Simulation summary

1. Fe4Co6AlGa intermetallic in C2/m: PBEsol+DMFT largest lasting moment of a d shell in the paramagnet 2.476 μB, largest instantaneous moment of a d shell 2.714 μB
2. scandium titanium tin nitride (ScTiSnN) in P6_3mc, (10-10)-oriented surface, 13.7-Å-thick slab: LDA density of states within about 0.2 eV of the Fermi level 0.672 states/eV per atom
3. PtNi2Sn4 intermetallic in R-3m, neutral V_Sn (10-fold site), 28-atom cell, μ_i = μ_i(pure element): r2SCAN defect formation energy 1.4 eV
4. hafnium germanide (Hf2Ge) in I4/mcm, Be_Ge, doped with 12.5% beryllium: WC density of states within about 0.4 eV of the Fermi level 0.620 states/eV per atom
5. Co8NiAg in P3m1: r2SCAN lattice constant a 2.526 Å, lattice constant c 20.64 Å
6. hafnium selenide (Hf3Se2) in I4/mmm: MS0 density of states within about 0.2 eV of the Fermi level 0.303 states/eV per atom
7. lanthanum iron aluminum oxide (La2FeAlO6) in I4/m, Cd_Fe, sublattice concentration 1/4: r2SCAN (remark: not the ground state) lattice constant a 5.490 Å, lattice constant c 7.808 Å, mean distance from the doped site to its 6 nearest neighbours 2.173 Å, change in volume per atom 2.192 %
8. magnesium zinc oxide (MgZn3O4) in Pmc2_1, N_O (site 1 of 4), doped with 12.5% nitrogen: DD-RSH-CAM (remark: doubtful) calculated widest gap near the Fermi level 0.587 eV, calculated gap between filled and empty levels 0.000 eV [lab value: Mg0.25Zn0.75O (alloy, wurtzite, P63mc): band gap 3.8 eV (film, 300 K, optical absorption)]
9. MnPtNi2 intermetallic in P4/mmm, neutral Mn_Pt, 32-atom simulation cell: PBEsol density of states within about 0.4 eV of the Fermi level 1.101 states/eV per atom, spin polarisation near the Fermi level 23.71 %, net spin moment of the cell 39.66 μB, largest spin moment on one atom 3.303 μB
10. Mg4Rh2Ag3 intermetallic in P-3m1: OFR2 density of states within about 0.2 eV of the Fermi level 0.312 states/eV per atom
11. MoIr5 intermetallic in C2/m, (1 0 0)-oriented surface, 12.2-Å-thick slab: r2SCAN surface energy 3.1 J/m²
12. rubidium strontium tin selenide (Rb2SrSn2Se4) in C2/m, (0 1 0)-oriented surface, 6.3-Å-thick slab: HISS electron affinity 2.6 eV
13. Si4CSn2Ge in P-4m2: HSE06 calculated band gap 0.0 eV
14. nickel silicide (Ni5Si) in Cmmm, (0 1 0)-oriented surface, 10.2-Å-thick slab: PBEsol work function 5.0 eV
15. YNi2Zn4 intermetallic in P4_2/mnm, (0 0 1)-oriented surface, 8.0-Å-thick slab: PBEsol work function 4.3 eV
16. PuPd2Si2 in I4/mmm: MACE-MPA-0 (machine-learned potential) (remark: not the ground state) volume 17 Å³ per atom
17. Fe2Al3 intermetallic in I4/mmm, neutral Al_Fe, 25-atom simulation cell: r2SCAN density of states within about 0.4 eV of the Fermi level 0.462 states/eV per atom, spin polarisation near the Fermi level -9.74 %, net spin moment of the cell 1.523 μB, largest spin moment on one atom 0.776 μB
18. (10-10) AlIn2PAs2 surface in P-3m1, 10.0-Å-thick slab: r2SCAN mean distance to the nearest neighbour 2.557 Å, distance between the film's outermost nuclei 9.690 Å, shortest distance between two atoms 2.430 Å
19. iridium germanide (IrGe2) in Fm-3m, Ga_Ge, sublattice concentration 1/16: PET-MAD-S 1.6 (machine-learned potential) substitution energy -0.3 eV
20. niobium sulfide (Nb3S4) in P6_3/m: optB88-vdW density of states within about 0.4 eV of the Fermi level 0.448 states/eV per atom
21. Cd2Ge2P3As in C2, Te_As, sublattice concentration 1/4: mBJ calculated widest gap near the Fermi level 1.256 eV, calculated gap between filled and empty levels 0.000 eV
22. Ru6IrAg intermetallic in P4/mmm, Pt_Ag, sublattice concentration 1/4: r2SCAN lattice constant a 3.813 Å, lattice constant c 7.671 Å, mean distance from the doped site to its 12 nearest neighbours 2.704 Å, change in volume per atom -0.336 %
23. lanthanum iron gallium germanide (La3FeGa3Ge2) in P-62m, (10-10)-oriented surface, 12.3-Å-thick slab: r2SCAN+rVV10 (remark: doubtful) density of states within about 0.2 eV of the Fermi level 0.252 states/eV per atom
24. Sc2AgGa2 in C2/m, (010) surface, 8.5 Å film: HSE06 density of states within about 0.2 eV of the Fermi level 0.577 states/eV per atom
25. barium gold aluminum germanide (BaAuAl2Ge) in I4mm, (1 0 0)-oriented surface, 8.9-Å-thick slab: SOGGA (remark: doubtful: it includes the strain energy of another functional's geometry) surface energy 1.0 J/m²
26. Ga3AlBAs5 in Cm, (010) surface, 3.9 Å film: mBEEF ionization potential 5.8 eV
27. (11-20) CsNiCl3-type rubidium cobalt trichloride surface, 10.4-Å-thick slab: r2SCAN+rVV10 (remark: doubtful: the run may have ended in a false, metastable or unconverged electronic or spin state) electron affinity 4.8 eV
28. beryllium cadmium zinc telluride (Be4CdZn3Te8) in P3m1: SevenNet-l3i5 (machine-learned potential) shear modulus (Hill average) 18.80 GPa, Young's modulus (Hill average) 49.10 GPa, elastic constant C11 66.39 GPa, elastic constant C12 32.66 GPa, elastic constant C13 22.34 GPa, elastic constant C33 92.56 GPa
29. Cd3Mg2S3Se2 in Imm2: r2SCAN lattice constant a 4.177 Å, lattice constant b 4.185 Å, lattice constant c 29.28 Å
30. IrB3 in P-6m2, (11-20) surface, 7.3 Å film: SG4 work function 5.4 eV
31. TiNi5Cu2 intermetallic in I4/mmm, (1 0 0)-oriented surface, 9.0-Å-thick slab: LDA (remark: doubtful: it includes the strain energy of another functional's geometry) surface energy 2.9 J/m²
32. ruthenium nickel silicide (RuNi3Si4) in R3, neutral Ni_Si (next to 5 Ni, 2 Ru and 6 Si), 32-atom simulation cell: PBEsol density of states within about 0.4 eV of the Fermi level 0.321 states/eV per atom